Computed values

| compound | space group | system | lab value | method | remark | result |
|---|---|---|---|---|---|---|
| Al1 Cu4 Ni2 | R3m, No. 160 | -2.4% biaxial strain parallel to (0001), zero out-of-plane strain | - | EAM (force field) | - | energy relative to the unstrained cell 12.26 meV/atom; mean in-plane stress, positive in tension -7.512 GPa |
| Mn1 Te5 | Cmmm, No. 65 | - | - | rMS-RPBEl | not the ground state | density of states within about 0.2 eV of the Fermi level 0.319 states/eV per atom; spin polarisation near the Fermi level 11.56 %; largest spin moment on one atom 4.040 μB |
| Al1 N1 O8 Sc4 Si1 | P2₁/c, No. 14 | - | - | GGA-PBEsol | without LO-TO splitting | highest zone-center phonon frequency 1031 cm⁻¹ |
| Cu1 Ni4 Rh5 | P4/mmm, No. 123 | - | - | MACE-MPA-0 (machine-learned potential) | - | elastic constant C44 129.6 GPa; Poisson's ratio (Hill average) 0.310; longitudinal speed of sound in a polycrystal 5.502 km/s; transverse speed of sound in a polycrystal 2.886 km/s; elastic Debye temperature 410.1 K |
| Si4 Ta1 V1 Zr2 | Pmmm, No. 47 | 12 GPa | - | GGA-PBEsol | - | volume 14.6 Å³ per atom |
| Al1 B1 Mn1 | C2/m, No. 12 | (001)-plane biaxial strain: +3.6% | - | r²SCAN | - | volume 10.7 Å³ per atom |
| Co4 Fe1 Ga2 Mn1 | P4/mmm, No. 123 | - | - | MACE-MPA-0 (machine-learned potential) | - | lowest optical phonon at the zone centre (negative if imaginary) 124.8 cm⁻¹ |
| As1 Ni1 O3 | Pnma, No. 62 | - | - | r²SCAN | not the ground state; doubtful: the cells may be in different spin or electronic states, so their differences needn't come from the stated change | density 5.750 g/cm³; mean distance to the nearest neighbour 1.812 Å; lattice constant a 5.566 Å; lattice constant b 7.620 Å; lattice constant c 4.947 Å; mean distance from the As site to its 8 nearest neighbours 2.396 Å |
| Co1 Fe8 Mn1 Pd2 | I4mm, No. 107 | - | - | r²SCAN | - | net magnetic moment 2.39 μB per atom |
| Ba2 Cu1 Li1 O4 | P4/mmm, No. 123 | lattice parameters set to LiSr₂CuO₄ values | - | MACE-MPA-0 (machine-learned potential) | - | elastic constant C44 73.48 GPa; Poisson's ratio (Hill average) 0.304; longitudinal speed of sound in a polycrystal 5.927 km/s; transverse speed of sound in a polycrystal 3.146 km/s; elastic Debye temperature 437.7 K |
| PdIn | C2/m | - | - | MACE-MPA-0 (machine-learned potential) | - | volume 19.3 Å³ per atom |
| C₂₉H₂₃OP | Cc, No. 9 | 1 GPa | C29H23OP (Cc) at ambient pressure: volume 10.57 Å³/atom (273 K, diffraction) | rVV10 | - | volume 9.4 Å³ per atom |
| Cu3 Li3 P2 S8 | P1, No. 1 | - | - | PET-OMat-S (machine-learned potential) | - | shear modulus (Hill average) 23.43 GPa; Young's modulus (Hill average) 60.98 GPa; Poisson's ratio (Hill average) 0.301; longitudinal speed of sound in a polycrystal 5.273 km/s; transverse speed of sound in a polycrystal 2.813 km/s; elastic Debye temperature 353.3 K |
| Pd1 Pt1 Si2 | P2₁/m, No. 11 | -3% biaxial strain parallel to (100), zero out-of-plane strain | - | optB88-vdW | - | density of states within about 0.2 eV of the Fermi level 0.243 states/eV per atom; energy relative to the unstrained cell 33.26 meV/atom; mean in-plane stress, positive in tension -12.38 GPa |
| rocksaline MgWN₂ | - | - | - | HSE | doubtful: two programs disagree under PBEsol | mean electron effective mass 0.42 electron masses |
| Hf1 N8 Si5 | I-4, No. 82 | (001)-plane biaxial strain: +2% | - | B3PW91 | - | calculated smallest direct gap 5.101 eV |
| Cu2 Fe2 O5 S2 Sr3 | I4/mmm, No. 139 | (001)-plane biaxial strain: -2% | - | r²SCAN | - | volume 14.2 Å³ per atom |
| Fe1 Mn1 Pd1 Rh1 | I-4m2, No. 119 | - | - | GGA-PBEsol | - | volume 13.2 Å³ per atom |
| Cl2 Cs1 Hg1 N1 O3 | P6₃/mmc, No. 194 | (10-10)-plane biaxial strain: +1% | - | r²SCAN | - | mean electron effective mass 1.08 electron masses |
| Al6 Co3 Cu1 | P3m1, No. 156 | - | - | LDA | - | calculated band gap 0.00 eV |
| C2 Cr1 N2 W3 | P3m1, No. 156 | - | - | r²SCAN | - | density of states within about 0.2 eV of the Fermi level 0.328 states/eV per atom; shear modulus (Hill average) 263.2 GPa; Young's modulus (Hill average) 642.6 GPa; elastic constant C11 694.0 GPa; elastic constant C12 186.7 GPa; elastic constant C13 215.3 GPa |
| Bi1 Co1 O1 | R-3m, No. 166 | - | - | GAM | doubtful: it includes the strain energy of another functional's geometry | formation energy -0.17 eV per atom |
| In4 S4 Se1 | C2/m, No. 12 | - | - | PET-MAD-S 1.6 (machine-learned potential) | - | volume 23.5 Å³ per atom |
| Au1 K3 Sn4 | Pmmn, No. 59 | - | - | M06-SX | - | calculated smallest direct gap 1.105 eV |
| Pt2 S6 Zr1 | C2/m, No. 12 | - | - | LDA | doubtful: it includes the strain energy of another functional's geometry | formation energy -0.86 eV per atom |
| Cd1 Hg1 Te3 Zn1 | P3m1, No. 156 | - | - | HSE | - | calculated smallest direct gap 0.945 eV |
| Pt4 Ru5 | I4/mmm, No. 139 | +3% uniaxial strain parallel to [110] | - | HSE | - | density of states within about 0.2 eV of the Fermi level 0.575 states/eV per atom; energy relative to the unstrained cell 15.51 meV/atom; uniaxial stress, positive in tension 11.77 GPa |
| Ag2 Bi1 In5 Ni2 | P3m1, No. 156 | (0001)-plane biaxial strain: -3% | - | r2SCAN+rVV10 | - | mean in-plane stress, positive in tension -3.337 GPa |
| Ni5 Pt3 | P4/mmm, No. 123 | - | - | r²SCAN | - | density of states within about 0.2 eV of the Fermi level 1.234 states/eV per atom; spin polarisation near the Fermi level -71.87 %; largest spin moment on one atom 0.849 μB |
| In1 Mg2 Mo1 O6 | R3, No. 146 | (0001)-plane biaxial strain: +1% | - | GGA-PBEsol | - | volume 11.2 Å³ per atom |
| Cu2 S2 Sn1 Te1 | Imm2, No. 44 | - | - | PET-OMat-S (machine-learned potential) | - | formation energy -0.25 eV per atom |
| Al1 Co5 | P-62m, No. 189 | 8 GPa | - | LDA | - | density of states within about 0.2 eV of the Fermi level 1.306 states/eV per atom; spin polarisation near the Fermi level -54.75 %; largest spin moment on one atom 1.296 μB; magnetocrystalline anisotropy (positive for an easy axis) -0.002 meV/atom; magnetocrystalline anisotropy per volume (positive for an easy axis) -0.029 MJ/m³; orbital moment of the most magnetic element 0.064 μB |